First-principles data

| compound | symmetry | case | experiment | theory | remark | result |
|---|---|---|---|---|---|---|
| CuO (10$\bar{1}$0) surface | P6$_{3}$mc, No. 186 | 10.8-Å-thick slab | - | DFT (LDA) | - | surface energy 0.75 J m-2 |
| ordered Sn$_{0.5}$Si$_{0.5}$O$_{2}$ | F222, No. 22 | - | - | DFT-PBE | - | effective mass of electrons 0.60 m₀ |
| ordered BiSbSe$_{0.5}$S$_{1.5}$Te | Pm, No. 6 | two-dimensional structure, 2L | - | PET-OMAD-S+D3(BJ) (machine-learned potential) | - | energy of cleavage 0.63 J m-2 |
| SrPd$_{2}$As$_{2}$ | P4/mmm, No. 123 | - | - | r²SCAN+D3(BJ)-ATM | - | D(E) averaged from about 0.4 eV below to about 0.4 eV above E$_{F}$ 0.357 states/eV per atom |
| ordered W$_{0.5}$Mo$_{0.5}$SeTe | P3m1, No. 156 | - | - | PBE+D3(BJ) | - | calculated largest spacing between adjacent energy levels near the Fermi level 0.605 eV; calculated HOMO-LUMO gap 0.605 eV |
| TaNbAsP | Imm2 | - | - | DFT-PBEsol | doubtful | average electron speed at the Fermi level 3.232 10⁵ m/s |
| ordered BeSe$_{0.75}$S$_{0.25}$ | P$\bar{4}$3m, No. 215 | neutral $\mathrm{V_{Be}}$ center, 64-atom cell, chemical potentials of the pure elements | - | MACE-MPA-0 (machine-learned potential) | - | defect formation enthalpy ΔH$_{f}$ 2.54 eV |
| NaPb (110) surface | P4/mmm, No. 123 | 4.8-Å-thick slab | - | DFT-PBE | - | D(E) averaged from about 0.2 eV below to about 0.2 eV above E$_{F}$ 0.757 states/eV per atom |
| α-ZnP$_{2}$ (001) surface | - | 9.2-Å-thick slab | bulk ZnP2 (P41212): band gap 2.18 eV (single crystal, 293 K) | HSE06@PBE | - | calculated VBM–CBM gap 2.13 eV |
| GaAlNAs (11$\bar{2}$0) surface | R3m, No. 160 | 5.3-Å-thick slab | - | DFT-PBEsol | doubtful: it includes the strain energy of another functional's geometry | surface energy 0.62 J m-2 |
| TeS$_{3}$ | Im$\bar{3}$m, No. 229 | $\mathrm{P_{Te}}$ center, 1/8 substitution | - | DFT-PBE | - | lattice constant a 5.479 Å; average distance from the dopant site to its 6 nearest neighbors 2.501 Å; atomic volume change ΔΩ/Ω$_{0}$ -1.629 % |
| CaH$_{4}$CdO$_{4}$ | P2/m, No. 10 | two-dimensional structure, 3L | - | DFT (LDA) | - | ionization energy 4.79 eV |
| ordered WGe$_{0.75}$Si$_{1.25}$ | Amm2, No. 38 | neutral $\mathrm{V_{Si}}$ center (next to 1 Ge, 4 Si and 5 W), 24-atom cell, chemical potentials of the pure elements | - | DFT-PBEsol | - | defect formation enthalpy ΔH$_{f}$ 2.71 eV |
| ordered Ge$_{0.5}$Si$_{2.5}$N$_{4}$ | Pm, No. 6 | $\mathrm{C_{N}}$ center (site 3 of 8), 1/16 substitution | - | PBE+D3 | - | largest atomic spin magnetic moment 0.368 μB |
| MnSe | R$\bar{3}$m, No. 166 | $\mathrm{Ga_{Mn}}$ center, 1/14 substitution | - | DFT-PBEsol | doubtful | energy of substitution -0.08 eV |
| Pd$_{4}$S (100) surface | P$\bar{4}$2$_{1}$c, No. 114 | 5.1-Å-thick slab | - | DFT-PBE | - | work function Φ 5.06 eV |
| InGaZnO$_{4}$ | R3m, No. 160 | $\mathrm{Li_{Zn}}$ center, 1/4 substitution | - | DFT-PBEsol | - | total spin moment m$_{s}$ of the cell 0.999 μB; largest atomic spin magnetic moment 0.144 μB |
| marcasite-type RuP$_{2}$ | Pnnm, No. 58 | neutral $\mathrm{V_{Ru}}$ center, P-rich case, periodic cell with 24 atoms | - | PET-OMat-S (machine-learned potential) | - | defect formation enthalpy ΔH$_{f}$ 2.19 eV |
| φ-AgIn$_{2}$ | - | - | band gap 0 eV (C16, a metal, no gap) | DFT-PBE | - | calculated VBM–CBM gap 0.00 eV |
| Ni2Pt2GeSi3 | Pm | - | - | RPBE | - | D(E) averaged from about 0.4 eV below to about 0.4 eV above E$_{F}$ 0.308 states/eV per atom |
| HfWCo | Fmmm | - | - | MACE-MPA-0 (machine-learned potential) | - | bulk modulus K 170 GPa |
| orthorhombic perovskite SrRuO$_{3}$ (001) surface | - | 5.5-Å-thick slab | SrRuO3 (Pnma): work function 5.3 eV (approximate value) | DFT-PBE | - | work function Φ 4.28 eV |
| θ-Al2O3 | C2/m | (100) surface, 22.9 Å film | - | PBE+D3(BJ) | - | ionization energy 6.99 eV |
| Sc3InAlN5 | Cm | (010) surface, 8.9 Å film | - | PET-MAD-S 1.6+D3(BJ) (machine-learned potential) | - | surface energy 1.55 J m-2 |